First-principles data

Formula	Space group	Case	Functional	Remark	Volume per atom [Å³ per atom]	experiment
ScIn<sub>2</sub>S<sub>4</sub>Br	C2/m, No. 12	-	r²SCAN	-	22.9	-
RbBrF6	R-3m	-1.5% biaxial strain in the (10-10) plane	WC	-	16.5	-
Au<sub>3</sub>Cu intermetallic	Pmm2, No. 25	-	PBEsol	-	15.8	Au3Cu (Pm-3m): volume = 15.76 Å³/atom (diffraction)
Zr<sub>4</sub>BN<sub>3</sub>	Pm-3m, No. 221	-	TM	-	12.5	-
calcium copper sulfide (CaCu<sub>2</sub>S<sub>2</sub>)	P-3m1, No. 164	-	HSE06	-	17.5	-
scandium tin phosphide (Sc<sub>2</sub>SnP)	R-3m, No. 166	-	HISS	-	21.5	-
Sn2SiGeSe6	P21	-	r²SCAN+rVV10	-	27.3	-
titanium molybdenum phosphide (TiMoP<sub>2</sub>)	P-3m1, No. 164	-	r²SCAN	-	14.8	-
ZnAlGaSe4	I-4	-	LDA	-	22.7	-
strontium vanadium fluoride (SrVF<sub>6</sub>)	R-3m, No. 166	(11-20) plane strained biaxially by +1%	r²SCANh	-	12.6	-
TiIrAl2	Cmmm	-	MS0	-	14.9	-
La4Y2SnSiC2	I4/mmm	-	PET-MAD-S 1.6 (machine-learned potential)	-	25.9	-
strontium magnesium oxide (SrMgO<sub>4</sub>)	C2, No. 5	-	r²SCAN+D3(BJ)-ATM	-	12.1	-
BiFeO3	Pm	-	CHGNet 0.3.0 (machine-learned potential)	not the ground state	14.4	BiFeO3 (R3c): volume = 12.36 Å³/atom (296 K, diffraction)
SrZn<sub>2</sub>Bi<sub>2</sub> intermetallic	P-3m1, No. 164	-	BEEF-vdW	-	31.3	-
Zr<sub>2</sub>PdAu<sub>3</sub> intermetallic	P4mm, No. 99	-	r²SCAN	-	18.3	-
RbK2InCl4	P2/m	(001) plane strained biaxially by +0.75%	PET-OMat-S (machine-learned potential)	-	34.3	-
zirconium titanium platinum silicide (ZrTiPt<sub>2</sub>Si<sub>2</sub>)	P-4m2, No. 115	-	PET-OMAD-S (machine-learned potential)	-	17.6	-
Ta<sub>8</sub>Pd intermetallic	I4/mmm, No. 139	-	EAM (force field)	-	17.9	-
zirconium aluminum carbide (ZrAlC<sub>2</sub>)	P4/mmm, No. 123	-	HSE06	-	11.6	-
RbK2P	Fm-3m	-	r²SCAN	-	31.8	-
La3AsPSe	C2/c	-	r²SCAN+SOC	-	28.7	-
calcium lanthanum nickel silicide (CaLaNi<sub>2</sub>Si<sub>4</sub>)	Amm2, No. 38	pressure: 6 GPa	HSE06	-	16.4	-
zinc cadmium aluminum selenide (ZnCd<sub>2</sub>Al<sub>2</sub>Se<sub>6</sub>)	P1, No. 1	-	LDA	-	25.2	-
CaPtGeSi<sub>2</sub>	I4mm, No. 107	-	r²SCAN	-	18.4	-
barium iridium phosphide (BaIr<sub>2</sub>P<sub>2</sub>)	I4/mmm, No. 139	-	r²SCAN	-	20.0	volume = 19.58 Å³/atom (diffraction)
rubidium gold iodide (Rb<sub>2</sub>AuI)	R-3m, No. 166	-	SevenNet-l3i5 (machine-learned potential)	-	48.7	-
ZrRuIr<sub>6</sub> intermetallic	P4/mmm, No. 123	-	MACE-MPA-0 (machine-learned potential)	-	15.1	-
A15 trivanadium silicide	-	uniaxially strained by +0.8% along [111]	AM05	-	12.6	unstrained V3Si (Pm-3n): volume = 13.24 Å³/atom (diffraction)
KAu	P-6m2	-	MS1	-	39.2	-
Ta<sub>3</sub>Tl intermetallic	P4/mmm, No. 123	-	HSE06	-	18.9	-
ramsdellite titanium dioxide	Pnma, No. 62	pressure: 20 GPa	PBEsol+U	-	8.9	TiO2 (Pnma) at ambient pressure: volume = 11.43 Å³/atom (diffraction)